{"formula": "Zr3Sn", "sg": "Pm-3m", "xc": "PBEsol", "volume [A^3/atom]": 21, "experimental value": "Zr3Sn (Pm-3n): volume = 22.31 Å³/atom (diffraction)"}
{"formula": "lanthanum copper phosphide LaCu2P2", "sg": "I4/mmm, #139", "xc": "r2SCAN", "volume [A^3/atom]": 17}
{"formula": "BiSSbSe2", "sg": "C2/m, #12", "xc": "SevenNet-0+D3(BJ) (machine-learned potential)", "volume [A^3/atom]": 26}
{"formula": "Ba4OP2", "sg": "Cmce, #64", "xc": "HSE06", "volume [A^3/atom]": 32}
{"formula": "Ga2AlTe3", "sg": "C2/m", "xc": "PET-OMat-S+D3(BJ) (machine-learned potential)", "volume [A^3/atom]": 30}
{"formula": "Be2OTe", "sg": "Cm, #8", "xc": "PBEsol", "volume [A^3/atom]": 16}
{"formula": "zinc-blende SiGe", "sg": "F-43m", "case": "+1.5% biaxial strain in the (111) plane", "xc": "LDA", "volume [A^3/atom]": 22}
{"formula": "4H-SZn", "xc": "PBEsol", "volume [A^3/atom]": 19, "experimental value": "volume = 19.81 Å³/atom (4-layer polytype, diffraction)"}
{"formula": "strontium calcium zinc telluride SrCaZnTe3", "sg": "Cmcm, #63", "xc": "HISS", "volume [A^3/atom]": 32}
{"formula": "cadmium tin selenide CdSn4Se5", "sg": "I4/m, #87", "xc": "vdW-DF3-opt1", "volume [A^3/atom]": 26}
{"formula": "AlBN2", "sg": "Pmn2_1, #31", "xc": "PET-OMat-S (machine-learned potential)", "volume [A^3/atom]": 8}
{"formula": "CoGe2", "sg": "Cmce", "case": "+1.5% biaxial strain in the (001) plane", "xc": "PET-OMat-S (machine-learned potential)", "volume [A^3/atom]": 15}